At the DFT (PBEsol) level, Ga4Se3Te3 (space group C2) shows an E<sub>f</sub> of -0.36 eV per atom.

At the DFT (PBE) level, Ru<sub>4</sub>GeSi<sub>3</sub> (space group R3) shows a calculated minimum direct band gap of 0.285 eV.

According to DFT (PBEsol), K<sub>2</sub>CoNiF<sub>6</sub> (space group P4/mmm) (remark: doubtful: a missing or small moment may come from starting with too little spin, or none) has an average volume per atom of 12.2 Å3/atom.

Experiment gives unstrained MoSi2 (C40, hexagonal, P6222) a density of 6.29 g/cm³ (X-ray). Experiment gives unstrained MoSi2 (P6422) a = 4.64 Å. At the DFT (PBEsol) level, C40 MoSi<sub>2</sub> (+1.6% [1-100] uniaxial strain) shows a lattice constant a of 4.629 Å, a unit cell dimension c of 6.543 Å, a theoretical density of 6.296 g/cm3, a mean nearest-neighbor separation of 2.547 Å, a minimum distance from Mo to its nearest neighbors of 2.557 Å and a distance from Mo to its farthest first-shell neighbor of 2.708 Å.

According to PBE+D3, Na2Ag2SeTe (space group P4mm) has an E<sub>f</sub> of -0.60 eV per atom.

According to revPBE, Lu<sub>6</sub>AuIn (space group Pm-3) has a density of states N(E) averaged over approximately E<sub>F</sub> ± 0.2 eV of 1.079 states/eV per atom.

According to DFT (r2SCAN), Nb2O5 (space group Pbam) (-0.5% uniaxial strain along [010]) (remark: doubtful: two programs disagree under PBEsol) has a direction-averaged hole mass m<sub>h</sub> (harmonic mean) of 4.128 m_0.

At the PET-OMat-S (machine-learned potential) level, Ag5CuSn2 (space group Pmm2) (remark: without LO-TO splitting) shows a highest-frequency Γ mode without LO–TO splitting of 147 cm-1.

According to PBE0@PBE, InAlPAs (space group R3m) (-1% biaxial strain in the (0001) plane) has a calculated E<sub>gap</sub> of 2.15 eV.

At the DFT (r2SCAN) level, FePd2Pt (space group Pmmm) (on the lattice of FeCo2Pt) shows a magnetization M of 1.01 μB/atom.

At the PW91 level, BaHfCCl (space group R3m) (remark: doubtful: it includes the strain energy of another functional's geometry) shows an E<sub>f</sub> of -0.85 eV per atom.

According to SCAN, half-Heusler LiInSn has an E<sub>f</sub> of -0.35 eV per atom.

According to DFT (PBE), Cs<sub>2</sub>TlAuBr<sub>6</sub> (space group Fm-3m) has a density of states N(E) averaged over approximately E<sub>F</sub> ± 0.2 eV of 0.341 states/eV per atom.

According to DFT (PBEsol), Na<sub>2</sub>Mn<sub>2</sub>AsSb (space group P4mm) (remark: not the ground state) has an E<sub>f</sub> of -0.17 eV per atom.

In experiments on PdPb2 (I4/mcm) at ambient pressure, the volume is 22.95 Å³/atom (diffraction). At the MACE-MPA-0 (machine-learned potential) level, PdPb<sub>2</sub> (space group I4/mcm) (under 2 GPa) shows an average volume per atom of 23.6 Å3/atom.

According to PBE+D3, inverse spinel Mg<sub>2</sub>SnO<sub>4</sub> (space group Imma) (remark: doubtful) has a direction-averaged hole mass m<sub>h</sub> (harmonic mean) of 2.314 m_0.